DFT results

A15 Ta3Sb by SCAN -> V/N 18.0 Å³ per atom; vs experiment: volume 18.24 Å³/atom (diffraction)
zinc-blende CdTe (space group F-43m, #216) by GLLB-SC -> calculated bandgap energy 1.43 eV; vs experiment: band gap 1.47 eV (300 K)
ordered Ga0.25Al0.75Sb (space group I-42m, #121) by PBE+D3 -> V/N 29.9 Å³ per atom
Mo (space group Im-3m), +1% uniaxial strain along [111] by DFT (PBEsol) -> average DOS within approximately ±0.2 eV of the Fermi level 0.615 states/eV per atom, mean carrier speed at the Fermi energy 8.074 10⁵ m/s, Drude ħω_p (rms average over x, y and z) 8.769 eV, ħω_p,ab 8.752 eV, bare c-axis plasma frequency ωp,c 8.803 eV, (ρλ)_avg over directions 5.937 10⁻¹⁶ Ω m²; vs experiment: Mo (Im-3m): product of resistivity and mean free path 6.2 10⁻¹⁶ Ω m² (film, 295 K, by Fuchs' model, Fuchs-Sondheimer fit of resistivity against thickness); unstrained Mo (Im-3m): plasma energy 5.78 eV (from infrared Drude fit, optical), plasma energy 7.5 eV
GaAgPtRu (space group F-43m, #216) by r2SCAN meta-GGA -> c44 69.00 GPa, Drude ħω_p (rms average over x, y and z) 5.201 eV, (ρλ)_avg over directions 7.784 10⁻¹⁶ Ω m², Voigt-Reuss-Hill Poisson ratio ν_VRH 0.389, longitudinal wave velocity of the polycrystalline aggregate 4.455 km/s, transverse sound velocity vt of the polycrystalline aggregate 1.898 km/s
rock-salt LaSe (space group Fm-3m, #225), (001) biaxial strain, ε∥ = +1.5%, ε⊥ = 0 by PET-OMat-S (machine-learned potential) (remark: without LO-TO splitting) -> highest optical phonon frequency at Γ 175 1/cm
A15 V3Si (space group Pm-3n) by PET-OMAD-S (machine-learned potential) -> bulk modulus K 188 GPa; vs experiment: bulk modulus 176.37 GPa (298 K, adiabatic)
InGaSb2 (space group P4/mmm) by PBE+SOC -> average DOS within approximately ±0.2 eV of the Fermi level 0.510 states/eV per atom
fluorite-type LuH2 (space group Fm-3m, #225), biaxial ε∥ = +2.25%, (001) plane by DFT (PBEsol) -> electron-phonon resistivity at 300 K 12.5 uOhm cm; vs experiment: unstrained LuH2 (cubic fluorite, Fm-3m): resistivity 9.3 μΩ cm (295 K, four-probe resistivity)
MgGeN2 (space group R-3m, #166) by DFT (PBE) (remark: without LO-TO splitting) -> highest optical phonon frequency at Γ 652 1/cm
alpha-Sc, at 1.5 GPa by r2SCAN meta-GGA -> electron-phonon resistivity at 300 K 55.8 uOhm cm; vs experiment: Sc (hcp, P63/mmc) at ambient pressure: resistivity 61 μΩ cm
Ti3Ru2 (space group I4/mmm, #139) by DFT (PBEsol) -> lowest zone-centre optic mode frequency (negative when imaginary) 136.3 1/cm, phonon contribution to the basal-plane electrical resistivity at 300 K 7.995 uOhm cm, phonon-limited resistivity along the c axis at 300 K 45.83 uOhm cm, electron-phonon coupling strength λ 0.170, electronic MFP λe (T = 300 K) 14.28 nm
defect chalcopyrite Al2ZnSe4 by DFT-LDA -> V/N 22.8 Å³ per atom; vs experiment: volume 23.58 Å³/atom (diffraction)
B1 PbTe, at 2 GPa by HSE06 hybrid DFT -> calculated bandgap energy 0.99 eV; vs experiment: PbTe (rock salt, Fm-3m) at ambient pressure: band gap 0.19 eV (4 K, earlier experiment)
Os (space group P63/mmc, #194) by DFT (PBEsol) -> average DOS within approximately ±0.2 eV of the Fermi level 0.578 states/eV per atom, mean carrier speed at the Fermi energy 7.905 10⁵ m/s, G_VRH 281.1 GPa, aggregate Young's modulus Y (VRH) 696.5 GPa, c11 801.9 GPa, c12 252.0 GPa; vs experiment: shear modulus 275.2 GPa (single crystal, Hill average of measured single-crystal constants), Young's modulus 620 GPa (hexagonal, 298 K), C11 749.5 GPa (single crystal, 300 K), C12 229.9 GPa (single crystal, 300 K)
NaAg2 (space group Fd-3m), +0.5% biaxial strain in the (001) plane by DFT (PBEsol) -> average DOS within approximately ±0.2 eV of the Fermi level 0.272 states/eV per atom, Drude ħω_p (rms average over x, y and z) 6.071 eV, ħω_p,ab 6.086 eV, bare c-axis plasma frequency ωp,c 6.039 eV, (ρλ)_avg over directions 13.56 10⁻¹⁶ Ω m², ab-plane ρ × λ 13.46 10⁻¹⁶ Ω m²
Al2CuNi (space group R3m, #160), lattice parameters set to AgCuAl2 values by DFT (PBEsol) -> calculated bandgap energy 0.00 eV
YHg (space group Pm-3m) by DFT (PBEsol) -> ρ 9.759 g/cm³, mean distance to the closest neighbouring atom 3.175 angstrom, unit-cell parameter a 3.666 angstrom, mean bond length between the Hg site and its 8 nearest neighbours 3.175 angstrom; vs experiment: a = 3.682 Å (diffraction)
rock-salt MgS (space group Fm-3m, #225), at 10 GPa by PW91 -> calculated min. direct gap 4.496 eV
fcc Ir, biaxial ε∥ = +3%, (001) plane by DFT (PBEsol) -> V/N 14.6 Å³ per atom; vs experiment: unstrained Ir (Fm-3m): volume 14.15 Å³/atom (diffraction)
Cs3BrCl2 (space group P-3m1, #164) by DFT (PBEsol) -> bulk modulus K 17 GPa
YTlS2 (space group R-3m, #166) by DFT (PBEsol) (remark: without LO-TO splitting) -> highest optical phonon frequency at Γ 266 1/cm
Na3As-type Li3P, biaxial ε∥ = +2%, (11-20) plane by DFT (PBEsol) -> ρ 1.452 g/cm³, (11-20) out-of-plane strain -0.544 %; vs experiment: unstrained Li3P (hexagonal, P63/mmc): density 1.43 g/cm³
In3P2As (space group I-4m2, #119) by DFT (PBEsol) -> c33 88.83 GPa, c44 40.28 GPa, Voigt-Reuss-Hill Poisson ratio ν_VRH 0.292, empirically predicted hardness HV 4.581 GPa, longitudinal wave velocity of the polycrystalline aggregate 4.516 km/s, transverse sound velocity vt of the polycrystalline aggregate 2.447 km/s